DFT results

Task: estimate the DFT (PBEsol) result for Zr₅Cr in P4/mmm, tetragonal (remark: without LO-TO splitting).
Answer: highest zone-center phonon 195 cm⁻¹

Experiment gives SnO2 (P42/mnm) a band gap of 3.7 eV (rutile, 0 K).
Task: estimate the hybrid DFT (HSE06) result for cassiterite (tin dioxide).
Answer: theoretical smallest direct gap 2.861 eV

Q: What does SevenNet-l3i5+D3(BJ) (machine-learned potential) give for Gd₃CuO₆ in P1̄, triclinic?
A: The shear modulus (Hill average) is 53.20 GPa, the Young's modulus (Hill average) is 140.4 GPa, the Poisson's ratio (Hill average) is 0.319, the longitudinal speed of sound in a polycrystal is 5.053 km/s, the transverse speed of sound in a polycrystal is 2.603 km/s and the elastic Debye temperature is 365.8 K.

Task: estimate the PET-OMAD-S (machine-learned potential) result for In4AlP5 in R3m.
Answer: formation energy -0.26 eV per atom

Task: estimate the DFT (PBEsol) result for InGaSe₂ in C2/c, monoclinic.
Answer: bulk modulus 21 GPa

Q: What does DFT (PBEsol) give for TiSiC₂ in P4̄m2, tetragonal?
A: The hole mass (harmonic mean over directions) is 1.193 m_e, the shear modulus (Hill average) is 56.97 GPa, the Young's modulus (Hill average) is 155.4 GPa, the elastic constant C11 is 359.2 GPa and the elastic constant C12 is 68.02 GPa.

Q: What does HSE06+BSE give for CsH (cesium hydride) in P6₃/mmc, hexagonal?
A: The binding energy of the lowest direct exciton is 0.569 eV and the energy of the lowest bright exciton is 2.512 eV.

Task: estimate the DFT (PBEsol) result for AgCuIn₂S₄ in I4̄2m, tetragonal.
Answer: bulk modulus 70 GPa

Q: What does DFT (LDA) give for Pd₃CoAg₂ in P4/mmm, tetragonal?
A: The density of states within about 0.4 eV of the Fermi level is 0.824 states/eV per atom, the spin polarisation near the Fermi level is -51.95 % and the largest spin moment on one atom is 1.964 μB.

Q: What does DFT (r2SCAN) give for Sc₂N in P6₃mc, hexagonal?
A: The phonon-limited resistivity at 300 K is 40.4 μΩ cm.

Task: estimate the DFT (r2SCAN) result for CuZnGe in F4̄3m, cubic (keeping the AuZnGe lattice).
Answer: mean distance to the nearest neighbour 2.631 Å and mean distance from the Cu site to its 8 nearest neighbours 2.631 Å

Task: estimate the r²SCAN+rVV10 result for Cr2Mn in Cmcm.
Answer: volume 11.0 Å³ per atom

Q: What does DFT (PBEsol) give for CsCdTlCl6 in P312?
A: The static dielectric constant is 7.3.

Q: What does r²SCAN+D4 give for In5As2Sb3 in Imm2 (-4.5% biaxial strain in the (001) plane, other dimensions held)?
A: The energy relative to the unstrained cell is 50.08 meV/atom and the mean in-plane stress, positive in tension is -6.160 GPa.

Q: What does HSE12s+SOC give for Au₃CuAg₂ in C2/m, monoclinic (-1.5% uniaxial strain parallel to [010])?
A: The density of states within about 0.2 eV of the Fermi level is 0.204 states/eV per atom, the energy relative to the unstrained cell is 0.784 meV/atom and the uniaxial stress, positive in tension is -1.056 GPa.

In experiments on unstrained BP (F-43m), the volume is 11.77 Å³/atom (diffraction).
Task: estimate the r²SCAN+D3(BJ) result for wurtzite boron phosphide (under biaxial strain of +1% in the (101̄0) plane).
Answer: volume 11.7 Å³ per atom